Simulation summary

zinc-blende GaSb (space group F-43m, No. 216) by r2SCAN → volume per atom 28.9 Å³/atom
Al3N2As (space group P3m1, No. 156), (11-20) surface, 6.5 Å thick film by PBE (remark: doubtful: it includes the strain energy of another functional's geometry) → surface energy 0.48 J/m2
rock-salt SnSe, (001) surface, 8.9 Å thick film by SevenNet-l3i5 (machine-learned potential) → surface energy 0.21 J/m2
MgBi (space group P-6m2) by PBEsol → volume per atom 26.7 Å³/atom
ordered Ga0.5Al0.5N (space group P3m1, No. 156), (11-20) surface, 6.3 Å thick film by r2SCAN+rVV10 (remark: doubtful: it includes the strain energy of another functional's geometry) → surface energy 2.35 J/m2
YGaSc4N6 (space group P2/m, No. 10), neutral scandium vacancy (site 2 of 2), supercell of 24 atoms by PBEsol (remark: doubtful) → total spin magnetic moment of the cell 0.928 μB
ScInCS (space group P3m1, No. 156), neutral sulfur vacancy, supercell of 36 atoms by PBEsol → average displacement of first-nearest-neighbor atoms away from the defect site -0.127 Å, maximum host-atom displacement 0.142 Å
rock-salt ScN (space group Fm-3m), (110) surface, 9.6 Å film by PBEsol → computed band gap 0.42 eV [experiment: bulk ScN (rock salt, Fm-3m): band gap = 1.2 eV (ARPES)]